Calculated properties

At the HSE06@PBE level, K5AgS3 in P-62m shows a calculated band gap of 2.1 eV. At the r²SCAN level, KLaTi2O6 in P4/mmm shows a calculated band gap of 2.3 eV. According to GW (G₀W₀@PBE), SnSiO4 in P-6m2 has a calculated band gap of 5.9 eV. At the HSE06@PBE level, mercury indium sulfide in I-4 shows a calculated band gap of 2.0 eV. Experiment gives HgIn2S4 (Fd-3m) a band gap of 1.67 eV (10 K, optical transmission). At the SCAN level, Bi in P4/nmm (at 1 GPa) (remark: doubtful) shows a calculated band gap of 0.0 eV. When Bi (phase not stated) is measured, the band gap is 0.8 eV (monolayer, planar honeycomb bonded to SiC(0001), topologically nontrivial gap). According to PBEsol, Sc3GaN in Pm-3m has a calculated band gap of 0.0 eV. According to SCAN, CaSrHf2O6 in Amm2 has a calculated band gap of 4.5 eV. At the GFN1-xTB (tight binding) level, Zr2S3Se in P3m1 (remark: doubtful: it relaxed to a cell whose proportions differ from the given one's by over 8%) shows a calculated band gap of 0.0 eV. At the r²SCAN level, H4MnO2BrCl in Cm (+1% axial strain in the [010] direction) shows a calculated band gap of 3.2 eV. According to LDA, Ge2SbGaTe5 in P3m1 (P3m1 order with 40% unlike pairs) has a calculated band gap of 0.0 eV. At the rSCAN level, SnSiGe2 in R3m shows a calculated band gap of 0.0 eV. According to PBE, Hf2Zr2N3 in R3m (-2.25% isotropic strain within the (10-10) plane) has a calculated band gap of 0.0 eV. At the HSE06@PBE level, AuGaO3 in C2/c shows a calculated band gap of 2.8 eV. According to vdW-DF-C09, PdSeS in P21/c (+1% biaxial strain in the (001) plane, other dimensions held) has a calculated band gap of 0.0 eV. Experiment gives unstrained PdSeS (PdS2 type) a band gap of 0.65 eV. At the PBE level, Al2PAs in R3m shows a calculated band gap of 1.4 eV. At the r²SCAN level, ScYGa2N4 in R3m shows a calculated band gap of 1.2 eV. According to PBE0@PBE, KLaTe2 in R-3m (-1% axial strain in the [1-100] direction) has a calculated band gap of 2.8 eV. According to HSE06, diamond-cubic silicon (1.5 GPa) has a calculated band gap of 1.2 eV. In the lab, Si (diamond, Fd-3m) at ambient pressure shows a band gap of 1.12 eV (300 K). At the LDA level, GeSi3O8 in Immm shows a calculated band gap of 3.7 eV. According to HSE06@PBE, ZrSn2GeO8 in I-4 has a calculated band gap of 3.5 eV. According to HSEsol, Janus SnSSe has a calculated band gap of 1.4 eV. In the lab, SnSSe (alloy, P-3m1) shows a band gap of 1.59 eV (nanostructure, diffuse reflectance). At the r²SCAN level, TaNb5C6 in P-6 (-1% isotropic strain within the (0001) plane) shows a calculated band gap of 0.0 eV. According to PW91, Sn2CdZnO4 in P4/mmm has a calculated band gap of 0.0 eV. At the PBEsol level, BaNCSCl in P21/m (+3% uniaxial strain along [010]) shows a calculated band gap of 3.8 eV.